Within r2SCAN, triclinic lithium copper fluoride (Li7CuF9) in P1 is found to have a largest atomic moment of 0.76 μB, a magnetisation of 0.00 T and a lead of parallel spins over the best other order of -1 meV per magnetic atom.

Within r2SCAN, orthorhombic Ag2SeO4 in Fddd is found to have a net moment of 0.00 μB per atom.

Within r2SCAN, trigonal vanadium carbide (V2C) in P-3m1 is found to have a shear modulus of 102 GPa and a Young's modulus of 267 GPa.

YCrTeO6 in P-31c was studied in r2SCAN+U, where its spin polarisation of a current along its best direction equals 0.0 %, its largest altermagnetic splitting equals 0.00 eV and its mean altermagnetic splitting equals 0.000 eV.

Within r2SCAN+U, Na3FeO4 in P2/c is found to have a largest atomic moment of 2.69 μB, a magnetisation of 0.00 T and a lead of parallel spins over the best other order of -27.4 meV per magnetic atom.

Within r2SCAN, triclinic RaSi7P10 in P1 (NSP calculation) is found to have a shear modulus of 42.2 GPa and a Young's modulus of 103 GPa.

rhombohedral thallium molybdenum chloride (Tl3Mo2Cl9) in R3m was studied in r2SCAN+rVV10, where its energy of formation equals -1.29 eV per atom.

cubic BPO4 in P-43n (gap: G0W0, wavelength: 157, thickness: 500) was studied in r2SCAN with independent particles and G0W0's gap, at 157 nm, where its refractive index at 157 nm, if that lies below the direct gap equals 1.54 and its birefringence at 157 nm, if that lies below the direct gap equals 0.000.

Within r2SCAN, monoclinic FeAg2IO6 in P21/c is found to have a computed band gap of 0.55 eV.

Within r2SCAN+rVV10, Cs2Ag2ZrTe4 in C222 is found to have an energy of formation of -0.94 eV per atom.

Within r2SCAN, rhombohedral scandium cobalt hydride (ScCoH6) in R-3m is found to have a computed least direct gap of 1.44 eV.

monoclinic lithium nickel oxide (Li5Ni13O18) in C2/m was studied in r2SCAN+U, where its density equals 5.70 g/cm³, its energy above competing phases equals 16 meV/atom and its states at Fermi level equals 0.03 per eV per atom.

Within r2SCAN+U, monoclinic chromium oxide (CrO) in C2 is found to have a volume of 10.9 Å³ per atom.

Within r2SCAN, Sc4Hf3Os5 in P4/mmm is found to have a net moment of 0.09 μB per atom.

Within PBE, EuPt2In in Cmc21 is found to have a largest atomic moment of 6.61 μB, a magnetisation of 0.00 T, a size of the spin polarisation at Fermi level of 0.0 % and a lead of parallel spins over the best other order of -2 meV per magnetic atom.

Within DD-RSH-CAM with spin-orbit coupling, orthorhombic InAgS2 is found to have a computed band gap of 2.09 eV. When it is measured, the band gap is 1.94 eV (powder, diffuse reflectance).

CsSrF3 in P4/mbm was studied in r2SCAN, where its volume equals 21.5 Å³ per atom.

monoclinic lutetium tin telluride (Lu2SnTe4) in P2/c was studied in r2SCAN+rVV10, where its volume equals 32.6 Å³ per atom.

LiCuBeS2 in Fdd2 was studied in r2SCANh, where its energy of formation equals -0.92 eV per atom.

Within r2SCAN, K2SO4 in Pnma is found to have a net moment of 0.00 μB per atom.

Hf2Ti3S2 in P63/mmc was studied in r2SCAN, where its volume equals 17.8 Å³ per atom.

Within r2SCAN, Lu3SbF12 in Pm is found to have a net moment of 0.00 μB per atom.

Pr2SnS5 in Pbam was studied in PBE, where its energy of formation equals -1.44 eV per atom.

Within HSEsol, SrAg2ZrSe4 in I222 is found to have an energy of formation of -1.10 eV per atom.